Compound & Space group & System & measured & Functional & Calculated bandgap [eV] \\
\hline
Cs$_{2}$RbBr$_{3}$ & No. 139 & - & - & DFT-PBE & 4.21 \\
2H-AlP & - & - & AlP (F-43m): band gap = 2.5 eV & HSE06@PBE & 2.68 \\
Pt$_{2}$CuIn & No. 123 & +1% axial strain in the [100] direction & - & PW91 & 0.00 \\
Al$_{4}$PAs$_{2}$Sb & No. 6 & - & - & DFT-HSE06 & 1.41 \\
SnS2 & P63/mmc & - & SnS2 (P-3m1): band gap = 2.28 eV (single crystal, 300 K, indirect, XPS and IPES) & r2SCAN+rVV10 & 0.42 \\
HfPtSe4 & - & sheet & - & HSE03 & 0.74 \\
ordered Sc$_{0.5}$Al$_{0.5}$N & No. 166 & (10-10)-plane biaxial strain: +1%, cell clamped out of plane & - & rev-vdW-DF2 & 0.81 \\
CuBiTeSe & No. 26 & - & - & DFT-PBE & 0.00 \\
BiVC2 & R3m & - & - & PBE0 & 1.02 \\
Hg$_{3}$SeTe$_{2}$ & No. 156 & lattice parameters set to Cd$_{3}$SeTe$_{2}$ values & - & DFT-PBE & 0.00 \\
ordered Mg$_{0.5}$Cd$_{0.5}$Te & No. 115 & - & - & LDA (VWN) & 1.29 \\
RbFe$_{2}$S$_{3}$ & No. 63 & - & - & DFT-PBE & 0.00 \\